Computed values

* ordered HfSn₀.₅Si₀.₅O₄ (No. 119), biaxial ε_∥ = -1.5%, (001) plane: PET-OMAD-S (machine-learned potential) volume 11.6 Å³ per atom
* Ge1 Si3 Sn2 (No. 44): r²SCAN energy of formation 0.13 eV per atom
* O6 Pb2 Sn1 Ti1 (No. 99): GGA-PBEsol hole mass (harmonic mean over directions) 0.577 m_e, shear modulus (Hill average) 52.53 GPa, Young's modulus (Hill average) 137.7 GPa, energy relative to the Pmm2 structure -8.80 meV/atom
* Rb2PbSnBr6 (P4/mmm): GGA-PBE lattice constant a 5.920 Å, lattice constant c 11.85 Å, density 3.904 g/cm³, mean distance to the nearest neighbour 3.186 Å
* hcp Hf (P63/mmc): GGA-PBEsol elastic constant C13 78.60 GPa, elastic constant C33 214.1 GPa, elastic constant C44 51.66 GPa, Poisson's ratio (Hill average) 0.300, longitudinal speed of sound in a polycrystal 3.795 km/s, transverse speed of sound in a polycrystal 2.027 km/s [experiment: C13 65.8 GPa (hcp, single crystal, 73 K, contains 4.1 mass% Zr), C33 204.4 GPa (single crystal), C44 55.7 GPa (single crystal, 300 K), Poisson's ratio 0.281 (single crystal, Hill average of measured single-crystal constants), longitudinal speed of sound 3840 m/s, or 3.84 km/s (polycrystal), transverse speed of sound 2000 m/s (hcp)]
* ordered Ga₂Se₀.₅Te₂.₅ (No. 166): rev-vdW-DF2 calculated band gap 0.00 eV
* Ge1 Hf1 O4 (No. 65): GW (G0W0 from PBEsol) calculated band gap 3.20 eV
* Al3NP2 (P3m1): MACE-MPA-0 (machine-learned potential) volume 17.2 Å³ per atom
* CoNiSi4 (R-3m), +2% uniaxial strain along [11-20], other dimensions held: GGA-PBEsol density of states within about 0.4 eV of the Fermi level 0.217 states/eV per atom, energy relative to the unstrained cell 4.665 meV/atom, uniaxial stress, positive in tension 5.849 GPa
* Ag1 Al2 Li1 Si2 (No. 164): GGA-PBEsol density of states within about 0.2 eV of the Fermi level 0.168 states/eV per atom
* wurtzite aluminium arsenide: GGA-PBE (remark: doubtful) volume 23.5 Å³ per atom [experiment: AlAs (F-43m): volume 22.67 Å³/atom (diffraction)]
* Al1 Co8 Ta3 (No. 160), at 10 GPa: GGA-PBE density of states within about 0.4 eV of the Fermi level 1.278 states/eV per atom, spin polarisation near the Fermi level -16.08 %, largest spin moment on one atom 0.381 μB
* Ga1 O6 Sc3 (No. 146), biaxially strained by +3% in the (112̄0) plane, cell otherwise fixed: r²SCAN mean electron mass 1.69 electron masses
* 2H-tungsten(IV) selenide, biaxially strained by -2.25% in the (0001) plane, cell otherwise fixed: GFN1-xTB (tight binding) lowest optical phonon at the zone centre (negative if imaginary) 27.02 cm⁻¹
* Mo1 N2 V1 (No. 123), at 5 GPa: PET-OMAD-S (machine-learned potential) volume 9.1 Å³ per atom
* Cu2 In1 O4 Sc1 (No. 12), biaxial ε_∥ = -0.75%, (001) plane: MACE-MPA-0 (machine-learned potential) volume 13.7 Å³ per atom
* ordered Zr₀.₂₅Ti₀.₇₅O₂ (No. 115), biaxial ε_∥ = -1.2%, (001) plane: GGA-PBE lattice constant a 3.815 Å, lattice constant c 10.16 Å, density 4.074 g/cm³, mean distance to the nearest neighbour 1.968 Å, shortest distance from Zr to its first shell of neighbours 2.015 Å, longest distance from Zr to its first shell of neighbours 2.230 Å
* Ga1 N4 Ti3 (No. 156): GGA-PBEsol density 4.738 g/cm³, mean distance to the nearest neighbour 1.954 Å, lattice constant a 3.217 Å, lattice constant c 10.53 Å, mean distance from the Ti site to its 4 nearest neighbours 1.976 Å
* Al1 As4 Ga5 P2 (No. 146), at 6 GPa: GGA-PBEsol calculated band gap 1.08 eV
* La1 Lu1 Te6, 2D form, +1.5% equibiaxial in-plane strain: PET-MAD-S 1.6 (machine-learned potential) energy relative to the unstrained cell 5.644 meV/atom, mean in-plane stress, positive in tension 2.410 N/m
* sphalerite-type cadmium(II) telluride: HSE calculated band gap 1.35 eV [experiment: band gap 1.44 eV (β, 300 K)]
* B2 IrAl: GGA-PBEsol Poisson's ratio (Hill average) 0.325, longitudinal speed of sound in a polycrystal 5.274 km/s, transverse speed of sound in a polycrystal 2.684 km/s, elastic Debye temperature 376.9 K
* β-Ge3N4 (P63/m), +3.6% uniaxial strain along [1-100], other dimensions held: HSE06@PBE calculated band gap 3.10 eV
* Ge2ZrHfO6 (Pmm2): GGA-PBEsol energy of formation -2.38 eV per atom
* Al1 C2 Ta2 Ti1 (No. 156), +3.38% shear, axes [112̄0] and [0001]: PET-MAD-S 1.6 (machine-learned potential) energy relative to the unstrained cell 6.716 meV/atom, shear stress 4.865 GPa
* SnGe7 (Amm2), +2% uniaxial strain along [100]: GGA-PBEsol density of states within about 0.2 eV of the Fermi level 0.048 states/eV per atom, energy relative to the unstrained cell 2.707 meV/atom, uniaxial stress, positive in tension 1.862 GPa
* AlB2-type niobium diboride (No. 191), uniaxial [11̄00] strain of +0.5%: GGA-PBE density of states within about 0.2 eV of the Fermi level 0.340 states/eV per atom, mean Fermi velocity 8.142 10⁵ m/s, energy relative to the unstrained cell 0.382 meV/atom, uniaxial stress, positive in tension 2.551 GPa
* SnSi4C5 (I-4m2): GGA-PBEsol (remark: doubtful) mean electronic relative permittivity 7.616
* NaBCl4 (Cmcm): r2SCAN+D3(BJ) calculated smallest direct gap 6.623 eV
* CaSnO2S (P4/mmm): SevenNet-0 (machine-learned potential) (remark: without LO-TO splitting) top optical phonon 650 cm⁻¹
* Cu2GaAlS4 (I-4), +0.75% biaxial strain in the (001) plane: PET-OMAD-S+D3(BJ) (machine-learned potential) energy relative to the unstrained cell 0.546 meV/atom, mean in-plane stress, positive in tension 0.663 GPa
* ordered PbS₀.₁₂₅Se₀.₆₂₅Te₀.₂₅ (No. 6): LDA (remark: doubtful: the gap is so narrow that the bands may be inverted) mean electron mass 0.17 electron masses